HSE06 predicts that CaAl2Si2-type As2BaCd2 has a theoretical bandgap of 0.92 eV. Experiment gives it a band gap of 0.73 eV (powder, photoluminescence).
r²SCAN predicts that GaNbTi2 in #63 has a ρ of 6.55 g/cm³, a decomposition energy (negative if stable) of -7 meV atom⁻¹, a cohesive energy of the solid of 5.01 eV atom⁻¹ and a DOS at EF of 0.78 per eV per atom.
RPBE gives full-Heusler Co2FeGe (110) (remark: on (110), next to Co and Fe) a dissociative adsorption barrier of gas-phase CO (RPBE) of 1.11 eV, a dissociation barrier of adsorbed CO (RPBE) of 2.66 eV and a CO dissociation TS energy (RPBE) of 1.11 eV.
r²SCAN predicts that the (012) surface of Zr15MoO32 in P1 has a surface formation energy of 1.37 J/m^2.